At the r²SCAN level, monoclinic Na2LiN9 in C2/m, No. 12 shows a frequency of the lowest Γ-point optical mode (negative values denote imaginary frequencies) of 81.33 cm-1, a relative permittivity ε_r (electronic contribution, averaged over directions) of 2.448 and an orientationally averaged refractive index in the long-wavelength limit of 1.565.

According to r²SCAN, NbNi5 in P-62m has a frequency of the lowest Γ-point optical mode (negative values denote imaginary frequencies) of 149.8 cm-1.

At the GGA-PBEsol level, trigonal Mg2SrS3 in P-3m1, No. 164 shows a frequency of the lowest Γ-point optical mode (negative values denote imaginary frequencies) of 105.9 cm-1, a relative permittivity ε_r (electronic contribution, averaged over directions) of 5.503, an orientationally averaged refractive index in the long-wavelength limit of 2.346 and an optical birefringence (extraordinary minus ordinary) of 0.024.

According to GGA-PBEsol, orthorhombic PtPd3Ge2Si2 in Amm2, No. 38 has a frequency of the lowest Γ-point optical mode (negative values denote imaginary frequencies) of 87.49 cm-1, a total EPC strength λ of 0.245 and an electron mean free path at 300 K of 15.47 nm.

At the r²SCAN level, monoclinic CuAgGa2Br8 in C2, No. 5 (3 GPa) shows a frequency of the lowest Γ-point optical mode (negative values denote imaginary frequencies) of 30.78 cm-1, a relative permittivity ε_r (electronic contribution, averaged over directions) of 3.965 and an orientationally averaged refractive index in the long-wavelength limit of 1.991.

At the GGA-PBEsol level, tetragonal NiCu2Al4 in I4/mmm, No. 139 shows a frequency of the lowest Γ-point optical mode (negative values denote imaginary frequencies) of 69.50 cm-1, a phonon resistivity ρ_ph perpendicular to c at T = 300 K of 6.686 μΩ-cm, a phonon contribution to the c-axis resistivity at 300 K of 6.152 μΩ-cm, a total EPC strength λ of 0.250 and an electron mean free path at 300 K of 19.74 nm.

According to r2SCAN+rVV10, monoclinic VPb2Br6 in C2/m, No. 12 has a frequency of the lowest Γ-point optical mode (negative values denote imaginary frequencies) of 35.51 cm-1.

According to GGA-PBEsol, tetragonal Ta2CuAs4 in P-4m2, No. 115 has a frequency of the lowest Γ-point optical mode (negative values denote imaginary frequencies) of 58.56 cm-1.

According to r²SCAN, orthorhombic GeSe2 in Fdd2, No. 43 has a frequency of the lowest Γ-point optical mode (negative values denote imaginary frequencies) of 22.08 cm-1.

According to MACE-MPA-0 (machine-learned potential), trigonal ordered AlAs0.5Sb0.5 in P3m1, No. 156 has a frequency of the lowest Γ-point optical mode (negative values denote imaginary frequencies) of 64.25 cm-1.

At the HSE level, antifluorite Li2Te (-1.5% equibiaxial strain in (001)) shows a frequency of the lowest Γ-point optical mode (negative values denote imaginary frequencies) of 260.9 cm-1.

According to GGA-PBEsol, Ca2HfZrSbP3 in Pm (at 4 GPa) has a frequency of the lowest Γ-point optical mode (negative values denote imaginary frequencies) of 86.87 cm-1.

According to PET-OMAD-S (machine-learned potential), rhombohedral ordered In0.25Al0.75Sb0.5As0.5 in R3m, No. 160 has a frequency of the lowest Γ-point optical mode (negative values denote imaginary frequencies) of 35.68 cm-1.

According to GFN1-xTB (tight binding), rhombohedral ordered Sn0.6Si0.3Ge0.1 in R3m, No. 160 (uniaxial strain ε = +1% along [11-20]) has a frequency of the lowest Γ-point optical mode (negative values denote imaginary frequencies) of 18.55 cm-1.

At the r²SCAN level, trigonal ordered ZnS0.8Te0.2 in P3m1, No. 156 shows a frequency of the lowest Γ-point optical mode (negative values denote imaginary frequencies) of 23.60 cm-1.

According to GGA-PBEsol, rhombohedral LaScO3 in R-3, No. 148 has a frequency of the lowest Γ-point optical mode (negative values denote imaginary frequencies) of 127.8 cm-1, a relative permittivity ε_r (electronic contribution, averaged over directions) of 4.815, an orientationally averaged refractive index in the long-wavelength limit of 2.194 and an optical birefringence (extraordinary minus ordinary) of -0.049. In experiments on LaScO3 (Pnma), the refractive index is 2.15 (film, ellipsometry at 400 nm).

At the r²SCAN level, monoclinic Sr4HfPbO8 in P2/m, No. 10 ([001], [010] shear strain component = +4.5%) shows a frequency of the lowest Γ-point optical mode (negative values denote imaginary frequencies) of 28.92 cm-1, a relative permittivity ε_r (electronic contribution, averaged over directions) of 3.963 and an orientationally averaged refractive index in the long-wavelength limit of 1.991.

At the GGA-PBEsol level, hexagonal LaPtGa in P6_3/mmc, No. 194 shows a frequency of the lowest Γ-point optical mode (negative values denote imaginary frequencies) of 65.33 cm-1.

At the GGA-PBEsol level, BaCu4As2 in Cmmm shows a frequency of the lowest Γ-point optical mode (negative values denote imaginary frequencies) of 33.07 cm-1.

According to r²SCAN, rhombohedral MgZn2Sc2O6 in R3m, No. 160 has a frequency of the lowest Γ-point optical mode (negative values denote imaginary frequencies) of 71.77 cm-1, a relative permittivity ε_r (electronic contribution, averaged over directions) of 3.844, an orientationally averaged refractive index in the long-wavelength limit of 1.961 and an optical birefringence (extraordinary minus ordinary) of -0.044.

According to MACE-MPA-0 (machine-learned potential), Ti4AuAsN2 in P-6m2 has a frequency of the lowest Γ-point optical mode (negative values denote imaginary frequencies) of 63.91 cm-1.

At the GGA-PBEsol level, tetragonal VPt in P4/mmm, No. 123 (-1% equibiaxial strain in (001)) shows a frequency of the lowest Γ-point optical mode (negative values denote imaginary frequencies) of 178.0 cm-1.

At the GGA-PBEsol level, tetragonal Ti2RuZn in P4/mmm, No. 123 (uniaxial strain ε = -2% along [001]) shows a frequency of the lowest Γ-point optical mode (negative values denote imaginary frequencies) of 160.1 cm-1.

According to r²SCAN, InGa2AlSb4 in I-4 has a frequency of the lowest Γ-point optical mode (negative values denote imaginary frequencies) of 55.16 cm-1.